First-principles data

compound & symmetry & system & functional & remark & result & expt. \\
\hline
TeS2 & #5 & under biaxial strain of +2.4% in the (100) plane & r²SCAN+D4 & - & V/N 28 Å³ per atom & - \\
Na3VH6 & R-3 & on the lattice of Na3CrH6 & PBEsol & - & magnetization M 0.2 μ_B/atom & - \\
Be2CdZnTe4 & #156 & - & PBEsol+U & - & effective mass of electrons 0.37 m_0 & - \\
Ca2AlNbO6 & #87 & - & PBEsol & - & crystallographic density Dx 4.464 g/cm^3; nearest-neighbor distance averaged over all atoms 2.008 angstrom; lattice parameter along the a axis 5.345 angstrom; lattice parameter c 7.711 angstrom; average distance from the Ca site to its 12 nearest neighbors 2.702 angstrom & - \\
wurtzite CdS & - & - & PBEsol & without LO-TO splitting & highest phonon wavenumber at q = 0 (without LO–TO splitting) 298 1/cm & CdS (F-43m): highest zone-centre phonon 246 cm⁻¹ (film, 4.1 nm, 100 K, in situ resonant Raman) \\
LaAlGe & P6/mmm & - & PBEsol & - & V/N 24 Å³ per atom & LaAlGe (I41md): volume 23.23 Å³/atom (diffraction) \\
MgHgS2 & #160 & - & HSE12 & - & calculated E_gap 2.0 eV & - \\
ZrTa2W3 & #10 & lattice fixed to that of TiTa2W3 & r2SCAN & - & nearest-neighbor distance averaged over all atoms 2.758 angstrom; average distance from the Zr site to its 8 nearest neighbors 2.797 angstrom & - \\
CsLiZn2P2 & #164 & - & PBEsol & - & formation energy -0.5 eV/atom & - \\
Au2ZnGeS3Te & #8 & - & r²SCAN+SOC & - & formation energy -0.2 eV/atom & - \\
GaAl3Sb4 & #115 & - & PET-OMAD-S (machine-learned potential) & - & shear modulus (VRH average) 28.44 GPa; Young's modulus E in the Hill approximation 71.10 GPa; C11 91.16 GPa; C12 16.15 GPa; C13 34.63 GPa; C33 73.61 GPa & - \\
Hf3TiPd2 & #99 & - & v2-sregTM & - & N(E) within ~0.4 eV of EF 0.713 states/eV per atom & - \\
Sc2AgIn & Fm-3m & - & PBEsol & without LO-TO splitting & highest phonon wavenumber at q = 0 (without LO–TO splitting) 201 1/cm & - \\
Fe3GeAl2 & #123 & - & PBEsol & - & magnetization M 0.2 μ_B/atom & - \\
C3BrN & #11 & - & rVV10 & doubtful: it relaxed to a cell whose proportions differ from the given one's by over 8% & effective mass of electrons 0.96 m_0 & - \\
Ta & Im-3m & +6.75% shear strain between [110] and [001] & PBEsol & - & calculated E_gap 0.0 eV & unstrained Ta (Im-3m): band gap 0 eV (a metal, no gap) \\
SbGa2B2P5 & #160 & under 1.5 GPa pressure & r2SCAN & - & V/N 18 Å³ per atom & - \\
CsCuF5 & #71 & - & HSE06 & without LO-TO splitting & highest phonon wavenumber at q = 0 (without LO–TO splitting) 677 1/cm & - \\
Ba3As2 & #164 & - & BEEF-vdW & - & calculated Eg (direct) 0.690 eV & - \\
Al2Se5 & I4/m & +1% biaxial strain in the (001) plane & PBEsol+D3(BJ)-ATM & - & energy difference ΔE with respect to the unstrained lattice 1.033 meV atom⁻¹; average of the two in-plane principal stresses (tension taken as positive) 0.716 GPa & - \\
1T-PdSe2 & - & shear strain of +1.5% between the [0001] and [1-100] directions & HISS & - & lowest q = 0 optical phonon frequency ν_opt (minus sign if imaginary) 161.3 1/cm & - \\
BiHBr2 & #194 & - & r²SCAN+D3(BJ) & - & formation energy -0.5 eV/atom & - \\
MgHgZn2Se4 & #115 & under biaxial strain of -3% in the (001) plane & PBEsol+D3(BJ) & - & V/N 24 Å³ per atom & - \\
Sb3GaS4Te2 & #8 & - & LDA & - & formation energy -0.1 eV/atom & - \\
TaW4 & R-3m & -1% biaxial strain in the (11-20) plane & r2SCAN & - & lowest q = 0 optical phonon frequency ν_opt (minus sign if imaginary) 168.2 1/cm & - \\
MoWO6 & Cmm2 & - & PBE0 & - & calculated E_gap 3.2 eV & - \\
Ga2Se2Te & #109 & uniaxially strained by +0.5% along [001] & PBEsol & - & calculated E_gap 1.6 eV & - \\
Al2Ga2Sb3P & #35 & - & HSE06 & - & formation energy -0.3 eV/atom & - \\
Al3B3As4Sb2 & #156 & - & PET-OMat-S (machine-learned potential) & - & formation energy 0.1 eV/atom & - \\
TaFeRh2 & P4/mmm & - & BEEF-vdW & doubtful & V/N 15 Å³ per atom & - \\
FeSb2 & #140 & lattice fixed to that of FeBi2 & PBEsol+SOC & - & N(E) within ~0.2 eV of EF 0.878 states/eV per atom; maximum site-projected spin moment 2.530 μ_B; highest atom-resolved orbital moment mL in absolute value 0.122 μ_B & - \\
VTiSiC3 & P3m1 & at 3 GPa & PET-OMat-S (machine-learned potential) & - & lowest q = 0 optical phonon frequency ν_opt (minus sign if imaginary) 97.35 1/cm & - \\